First-principles data

Compound & Space group & Case & Functional & Result & expt. \\
\hline
wurtzite AlSb & - & - & r2SCAN+D4 & atomic volume 29.3 Å³ per atom & AlSb (F-43m): volume = 28.86 Å³/atom (diffraction) \\
Pd2Au & Cmcm & pressurized to 2 GPa & GGA-PBEsol & DOS within ~0.2 eV of E_F 1.239 states/eV per atom & - \\
Na3TaS4 & I-43m & - & HSE06@PBE & calculated electronic band gap 3.28 eV & - \\
CsGaS2-mC16 & - & biaxially strained by -1.2% in the (001) plane & GGA-PBE & energy relative to the unstrained structure 1.020 meV per atom; average of the two in-plane principal stresses (tension taken as positive) -0.280 GPa & - \\